DFT results

According to r2SCAN+rVV10, ErTlP₂Se₆ [P2₁, monoclinic] has a volume of 25.6 Å³/atom.
Experiment gives K2ReH9 (P-62m) a volume of 12.23 Å³/atom (diffraction). At the r2SCAN level, K2ReH9 [P-62m] shows a volume of 12.0 Å³/atom.
According to r2SCAN+rVV10, AuRbI₂Br₂ [P2₁/c, monoclinic] has a volume of 35.7 Å³/atom.
At the r2SCAN level, TcTi₂B₂ [Immm, orthorhombic] shows a volume of 11.3 Å³/atom.
According to r2SCAN, PaGeSb [P4/nmm, tetragonal] has a volume of 24.4 Å³/atom.
According to r2SCAN, CsNbMoO6 [Cc] (no spin) has a volume of 15.9 Å³/atom.
According to r2SCAN+rVV10, ZrCuNaTe₃ [Cmcm, orthorhombic] has a volume of 26.5 Å³/atom.
Measurements on KAlH4 (I41/a) find a volume of 15.62 Å³/atom (diffraction). According to r2SCAN, KAlH₄ (potassium aluminium hydride) [Ama2, orthorhombic] has a volume of 15.2 Å³/atom.
According to HSE06, KRbTeSe₂ [Cm, monoclinic] has a volume of 35.5 Å³/atom.
At the r2SCAN level, CdCaO₂ [P4/mmm, tetragonal] shows a volume of 13.3 Å³/atom.
Measurements on BaSi2 (P-3m1) find a volume of 25.20 Å³/atom (diffraction). According to r2SCAN+rVV10, BaSi₂ (barium silicide) [R3̄m, rhombohedral] has a volume of 27.8 Å³/atom.
According to PBE, TiMoRe2 [Fm-3m] has a volume of 15.2 Å³/atom.
According to r2SCAN, GaPdSc [Pnma, orthorhombic] has a volume of 17.2 Å³/atom.
According to r2SCAN, W₂Mg₃TeO₁₂ [P2/c, monoclinic] has a volume of 11.0 Å³/atom.
According to r2SCAN, ZnRuMg₂ [Fm3̄m, cubic] has a volume of 15.5 Å³/atom.
According to rev-vdW-DF2, HfTiF8 [Amm2] has a volume of 12.8 Å³/atom.
According to r2SCAN, SnCr₂S₄ [P2/m, monoclinic] has a volume of 20.3 Å³/atom.
At the r2SCAN+rVV10 level, SnK₃S₃ [C2/m, monoclinic] shows a volume of 30.2 Å³/atom.
At the r2SCAN level, RePS [P2₁/c, monoclinic] shows a volume of 15.3 Å³/atom.
At the r2SCAN+rVV10 level, NbPr₃Sb₅ [P6₃/mcm, hexagonal] shows a volume of 27.1 Å³/atom.
According to r2SCAN+rVV10, Cu₃RbP [P4/nmm, tetragonal] has a volume of 22.5 Å³/atom.
As measured, LiInS2 (Pna21) has a volume of 22.43 Å³/atom (diffraction). At the HSE06+D3 level, LiInS₂ (lithium indium disulfide) [Pmc2₁, orthorhombic] shows a volume of 21.6 Å³/atom.
At the r2SCAN level, TlAs [P2₁/m, monoclinic] shows a volume of 28.9 Å³/atom.
At the r2SCAN level, Ba2SnH6 [R-3m] shows a volume of 17.1 Å³/atom.